DFT results

Formula	Space group	System	Functional	Remark	V/N [Å^3/atom]	experimental value
CuNa2PS4	I-4	-	r²SCAN	-	20.9	-
HfV2C2	Immm	-	HISS+SOC	-	11.7	-
I4InK3	I4/mmm	+2% uniaxial strain along [100]	DFT-LDA	-	40.1	-
VCuNi	P-6m2	-	r²SCAN	-	11.7	-
ZnIn2SnO6	R-3	-	PET-OMat-S+D3(BJ) (machine-learned potential)	-	12.6	-
Ba2MnSe6Ti	P-3m1	+1.5% biaxial strain in the (0001) plane	r²SCAN	not the ground state	26.7	-
S2Te4Ti3	P3m1	at 2 GPa	r2SCAN+rVV10	-	23.5	-
GeTeTi	P4/nmm	-	MACE-MPA-0 (machine-learned potential)	-	19.4	-
Cd4MgO6Zn	Pm	-	PBEsol0	-	17.5	-
GeSSc	P4/nmm	-	HSE	-	18.1	-
CsO3RbSn2	R-3m	at 6 GPa	DFT-LDA	-	20.3	-
IrZn2	P-62m	-	GGA-PBEsol	-	14.0	-
Cs2I6MnSr	Fm-3m	-	HSEsol	-	44.0	-
PtV6W	I4/mmm	-	HSE	-	13.4	-
Ruddlesden-Popper Ba2O4Zr	I4/mmm	-	r²SCAN	-	16.9	volume 17.16 Å³/atom (diffraction)
rock-salt tantalum carbide	-	+1.6% biaxial strain in the (110) plane	PET-OMat-S (machine-learned potential)	-	11.4	unstrained TaC (Fm-3m): volume 11.04 Å³/atom (diffraction)
Al2CuIr	Cmme	-	DFT-LDA	-	12.9	-
TaRhPt	Imm2	-	r²SCAN	-	15.4	-
As3B4Ga2Sb3	P3m1	-	MACE-MPA-0 (machine-learned potential)	-	19.4	-
LaPdGaN	P4/nmm	-	DFT-LDA	-	16.7	-
Rb2PbF2Cl2	I4/mmm	-	SevenNet-l3i5 (machine-learned potential)	-	29.3	-
3R-molybdenum diselenide	R3m	-	vdW-DF2	-	23.8	-
AlGa3PSb3	R3m	-	HSE	-	26.6	-
cubic perovskite MoO3Pb	-	-	r²SCAN	-	12.7	-
Mg5Zr	P2/m	-	r2SCAN+rVV10	-	22.0	-
CuNi	Pmma	-	HSE12	-	11.1	-
Cd3Mg2SSe4	R3m	-1.5% biaxial strain in the (0001) plane	PET-MAD-S 1.6 (machine-learned potential)	-	26.6	-
Li2TlAlSe4	I-4	-1% biaxial strain in the (001) plane	r²SCAN	-	25.0	-
orthorhombic BaSi2	Pnma	-	GGA-PBEsol	-	27.7	volume 29.03 Å³/atom (diffraction)
AgAuCa2Co2Ge4	C222	-	r²SCAN	not the ground state; doubtful	18.5	-
AuBi3Ca6Cu2	Immm	-	GGA-PBEsol	-	25.8	-
YTaB4	P6/mmm	-	PET-OMat-S (machine-learned potential)	-	10.4	-